SrAg2GeS4 (I-42m): theory against experiment

Density
- calculated, r2SCAN meta-GGA: 4.64 g/cm³
- calculated, HSE06+D3: 4.88 g/cm³
- calculated, HSE06 hybrid DFT: 4.6 g/cm³
- calculated, r2SCAN+rVV10: 4.74 g/cm³
- experiment: 4.688 g/cm³ (tetragonal, calculated from X-ray cell)

Band gap
- calculated, r2SCAN meta-GGA: 0.76 eV
- calculated, HSE06+D3: 1.38 eV
- calculated, DD-r2SCANH with spin-orbit coupling: 1.78 eV
- calculated, HSE06 hybrid DFT: 1.36 eV
- calculated, r2SCAN+rVV10: 0.73 eV
- calculated, DD-RSH-CAM with spin-orbit coupling: 1.92 eV
- experiment: 1.73 eV (tetragonal Ag2BaGeS4 type, powder, diffuse reflectance)